KNaIn2Br6 (space group R3)
functional: r2SCAN+rVV10
energy above hull: 62 meV/atom
cohesive energy: 2.89 eV/atom
density: 3.82 g/cm³

Pt2ZrAl (space group P63/mmc)
functional: r2SCAN
shear modulus: 71.3 GPa
Young's modulus: 190 GPa
Poisson ratio: 0.33
density: 12.3 g/cm³
hydrostatic bulk modulus: 192 GPa
universal anisotropy index: 0.15

ScZr2Zn6 (space group P6/mmm)
functional: r2SCAN
volume: 17.0 Å³ per atom

BaFeN3 (space group Cmcm)
functional: r2SCAN
hole mass (along a): 1.9 m_e
hole mass (along c): 2.1 m_e
hole mass (along b): 23 m_e

SrRh3P3 (space group C2/m)
functional: r2SCAN
interband ε2 (0.5 eV): 45
interband ε2 (0.75 eV): 34
interband ε2 (1 eV): 26
interband ε2 (1.25 eV): 24
interband ε2 (1.5 eV): 22
interband ε2 (2 eV): 17

K3Sr3OsO8 (space group R-3m)
functional: r2SCAN
volume: 18.2 Å³ per atom

CaMn2(P2O7)2 (space group P1)
functional: r2SCAN+U
volume: 12.9 Å³ per atom

Sr3WO6 (space group P21/c)
functional: r2SCAN
distance to the next valence band: 0.00 eV

CaSb3O4Br3 (space group I4mm)
functional: r2SCAN+rVV10
electron effective mass: 0.36 electron masses

Ta2RhSi2 (space group C2/m)
functional: r2SCAN
calculated band gap: 0.00 eV

La2Pd4GeAs3 (space group P-4m2)
functional: r2SCAN
volume: 19.6 Å³ per atom

Sr2CuO2ICl (space group I4mm)
functional: r2SCAN+rVV10
electron effective mass: 1.10 electron masses

Tl2SrUSe4 (space group P2/m)
functional: r2SCAN+rVV10
volume: 30.6 Å³ per atom

Sc2ZrF11 (space group Ibam)
functional: r2SCAN
Curie temperature: 1.7 K
mean field temperature: 3.4 K
Curie Weiss temperature: 3.4 K
magnon bandwidth: 3.5 meV
spin wave stiffness: 3.3 meV Å²
exchange stiffness: 0.01 pJ/m

Rh5GeB2 (space group Immm)
functional: r2SCAN
nearest neighbours (Rh–B): 2.14 Å
nearest neighbours (Rh–Ge): 2.73 Å

BaAu2(SO4)4 (space group C2/m)
functional: r2SCAN
elastic constant (C11): 20.7 GPa
elastic constant (C12): 9.1 GPa
elastic constant (C13): 10.0 GPa
elastic constant (C22): 92.6 GPa
elastic constant (C23): 22.9 GPa
elastic constant (C33): 37.7 GPa

Mg2FeCoGe2 (space group Ibam)
functional: r2SCAN
magnetisation: 0.12 T
spin polarisation at Fermi level: 39 %

NiMnSe2 (space group P-4m2)
functional: r2SCAN+rVV10
formation energy: -0.50 eV per atom

ScFeNiP2 (space group I-4m2)
functional: r2SCAN
volume: 13.0 Å³ per atom

PuS (space group R-3m)
functional: r2SCAN
largest spin moment within a sphere: 4.88 μB

Na3OsBr8 (space group C222)
functional: r2SCAN+rVV10
states at Fermi level with spin-orbit coupling: 0.59 per eV per atom

V4Cr3Ni (space group Pmmm)
functional: r2SCAN
states at the Fermi level per eV per atom of its element (V 3d): 0.72
states at the Fermi level per eV per atom of its element (Cr 3d): 0.39
states at the Fermi level per eV per atom of its element (Ni 3d): 0.36

Sn2Nb2O7 (space group C2/m)
functional: GW (G0W0@r2SCAN)
calculated band gap: 3.11 eV
observed: Sn2Nb2O7 (Fd-3m): band gap 2.3 eV (powder, diffuse reflectance absorption edge)

Tl4Mn3Cl10 (space group I4/mmm)
functional: r2SCAN+U+rVV10
energy above hull: 16 meV/atom
density: 5.03 g/cm³
formation energy with spin-orbit coupling: -1.381 eV/atom

SrCaPd2Ga4 (space group Amm2)
functional: r2SCAN
absorption of a small sphere in water (400 to 700 nm): 23 μm²/μm³
absorption of a small sphere in water (700 to 1350 nm): 5.4 μm²/μm³

Ca2CdAsP (space group Cmc21)
functional: HSE06
calculated least direct gap: 1.85 eV
calculated band gap with spin-orbit coupling: 1.83 eV

W8Mn (space group I4/mmm)
functional: r2SCAN
states at the Fermi level: 0.51 per eV per atom

Ce2Ni2In (space group P4/mbm)
functional: r2SCAN
electrons per atom (filled shells, Ce 5d): 2.6
band centre from the Fermi level (filled shells, Ce 5d): -2.24 eV
electrons per atom (filled shells, Ce 4f): 1.0
band centre from the Fermi level (filled shells, Ce 4f): -0.81 eV
electrons per atom (filled shells, Ni 3d): 8.8
band centre from the Fermi level (filled shells, Ni 3d): -2.08 eV

LaNiGa (space group P21/c)
functional: r2SCAN
elastic constant (C46): -16.3 GPa

Ca2MgCu4Ga3 (space group P-4m2)
functional: r2SCAN
resistivity times mean free path along worst axis: 19.4 ×10⁻¹⁶ Ω m²

Zr5Ga2C3 (space group R-3m)
functional: r2SCAN
remark: metallic, and in good metals electrons carry most of the heat
bulk over shear modulus: 1.41
longitudinal sound speed: 6.65 km/s
transverse sound speed: 4.02 km/s
mean sound speed: 4.44 km/s
Debye temperature: 522 K
minimum lattice thermal conductivity: 1.3 W/(m K)

RbKOs2O8 (space group I-4m2), 189Os Mössbauer spectrum
functional: r2SCAN
mean isomer shift against a source of ¹⁸⁹Ir: -2.59 mm/s